Q: What does r²SCANh give for HoPO4 in I41/amd?
A: The elastic constant C33 is 400 GPa, the elastic constant C44 is 83.0 GPa and the elastic constant C66 is 19.9 GPa.

Q: What does optB86b-vdW give for H-phase Ti2AlC?
A: The bulk modulus is 142 GPa.
Experiment gives Ti2AlC (P63/mmc) a bulk modulus of 144 GPa (polycrystal, ultrasonic speeds of sound).

Task: estimate the rev-vdW-DF2 result for MnNi in P4/mmm.
Answer: spin moment of Mn 2.96 μB and spin moment of Ni 0.00 μB
In the lab, MnNi (CuAu type, P4/mmm) shows an ordered moment of 3.8 μB (for Mn, 0 K).

Q: What does r²SCAN+rVV10 give for the La-Ir compound LaIr2 in Fd-3m, cubic?
A: The formation energy is -0.8 eV per atom.

Task: estimate the rVV10 result for GdRh2Si2 (gadolinium rhodium silicide) in I4/mmm, tetragonal.
Answer: formation energy -1.0 eV per atom

Task: estimate the LAK result for VOCl in Pmmn, orthorhombic.
Answer: formation energy -2.3 eV per atom
When VOCl (Pmmn) is measured, the formation enthalpy is -144 kcal/mol, or -2.08 eV/atom (298 K).

Q: What does r²SCAN-L give for L12 FePt3?
A: The volume is 15 Å³ per atom.
Experiment gives it a volume of 14.42 Å³/atom (diffraction).

Task: estimate the rev-vdW-DF2 result for CsYHgSe3 in Cmcm.
Answer: formation energy -1.3 eV per atom

Task: estimate the r²SCAN-L result for chalcopyrite AgAlSe2.
Answer: volume 25 Å³ per atom
In the lab, it shows a volume of 23.83 Å³/atom (diffraction).

Q: What does SCAN give for magnesite (MgCO3) in R-3c, rhombohedral?
A: The lattice constant a is 4.619 Å and the lattice constant c is 14.867 Å.
Measurements on it find a = 4.633, c = 15.016 Å (magnesite).

Task: estimate the vdW-DF3-opt2 result for zircon-type YAsO4.
Answer: volume 13 Å³ per atom
When YAsO4 (I41/amd) is measured, the volume is 12.40 Å³/atom (diffraction).

Task: estimate the vdW-DF3-opt2 result for cubic Heusler Ni2MnGa.
Answer: formation energy -0.3 eV per atom
As measured, it has a formation enthalpy of -119.2 kJ/mol (298 K, direct reaction calorimetry).

Q: What does RPBE give for double perovskite Ca2AlTaO6?
A: The volume is 12 Å³ per atom.

Task: estimate the DFT (r2SCAN) result for Y2Mo4O15 (yttrium molybdenum oxide) in P2_1/c, monoclinic.
Answer: computed band gap 3.8 eV
Experiment gives it an optical gap of 3.5 eV (roughly, from a Tauc plot for an indirect gap, at an unstated temperature, by diffuse reflectance, on a powder).

Q: What does hybrid DFT (HSE06) give for wurtzite CdSe in P63mc?
A: The elastic constant C33 is 81.2 GPa, the elastic constant C44 is 14.1 GPa and the elastic constant C66 is 15.7 GPa.
In experiments on it, the C33 is 83.55 GPa (hexagonal, single crystal, 298 K), the C44 is 13 GPa (hexagonal, 298 K, ultrasound) and the C66 is 14.45 GPa (single crystal, 298 K).

Task: estimate the DFT-LDA result for plattnerite (PbO2).
Answer: formation energy -1.1 eV per atom
As measured, PbO2 (P42/mnm) has a formation enthalpy of -66.12 kcal/mol (β, 298 K).

Task: estimate the evGW0 result for zinc-blende BeTe (r2SCAN-optimized structure).
Answer: computed band gap 3.3 eV
When it is measured, the band gap is 2.8 eV (zinc blende, 300 K, indirect, optical reflection).

Task: estimate the hybrid DFT (HSE06) result for cubic BaZrO3 in Pm-3m (remark: without LO-TO splitting).
Answer: highest zone-center phonon frequency 496 cm⁻¹
When it is measured, the highest zone-centre phonon is 516 cm⁻¹ (cubic perovskite, single crystal, infrared reflectivity with Kramers-Kronig analysis).

Task: estimate the r²SCAN0 result for L12 Mn3Ir.
Answer: net magnetic moment 1.0 μB per atom

Task: estimate the HSEsol result for hedenbergite (CaFeSi2O6).
Answer: static dielectric constant 9
Experiment gives CaFeSi2O6 (C2/c) a static permittivity of 9 (hedenbergite).

Task: estimate the hybrid DFT (HSE06) result for alpha-InCl in P2_13, cubic.
Answer: formation energy -0.9 eV per atom
Measurements on it find a formation enthalpy of -186 kJ/mol, or -0.964 eV/atom (cubic).

Task: estimate the OFR2 result for Na2Te in Fm-3m.
Answer: volume 31 Å³ per atom
Experimentally, it has a volume of 32.42 Å³/atom (diffraction).

Task: estimate the DFT-LDA result for Mg7Si4O14(OH)2 in C2, monoclinic.
Answer: formation energy -3.0 eV per atom

Task: estimate the r²SCAN, Reuss's bound at 300 K result for gamma-Ge3N4.
Answer: bulk modulus 238 GPa
Measurements on it find a bulk modulus of 296 GPa (γ).

Q: What does LAK give for MnSiO3 clinopyroxene?
A: The bulk modulus is 80 GPa.
In the lab, it shows a bulk modulus of 102 GPa (clinopyroxene P21/c).

Task: estimate the BEEF-vdW result for zinc-blende BP in F-43m.
Answer: lattice constant a 4.548 Å
Experimentally, BP (F-43m) has a = 4.538 Å (sphalerite, 298 K, low-temperature form).

Task: estimate the DFT (PBE) result for GdB6 in Pm-3m.
Answer: lattice constant a 4.114 Å
Experimentally, it has a = 4.115 Å (CaB6 type).

Q: What does DFT (PBE) give for ErPO4 in I41/amd (remark: without LO-TO splitting)?
A: The highest zone-center phonon frequency is 1017 cm⁻¹.
Experiment gives ErPO4 (I41/amd) a highest zone-centre phonon of 1060 cm⁻¹ (single crystal, 295 K, polarised Raman scattering).

Task: estimate the DFT (PBEsol) result for calomel (HgCl).
Answer: formation energy -0.6 eV per atom
In experiments on it, the formation enthalpy is -63.32 kcal/mol for Hg2Cl2 (298.15 K).

Task: estimate the MS2 result for KOs2O6 in Fd-3m.
Answer: formation energy -1.1 eV per atom

Task: estimate the DFT (PBEsol) result for CaB6 in Pm-3m.
Answer: bulk modulus 154 GPa
In experiments on CaB6 (Pm-3m), the bulk modulus is 170 GPa (powder, synchrotron XRD in a diamond anvil cell at room temperature).

Task: estimate the PBE+D3 result for the Cr-Ir compound Cr3Ir in Pm-3n, cubic (remark: in its own antiferromagnetic order).
Answer: net magnetic moment 0.0 μB per atom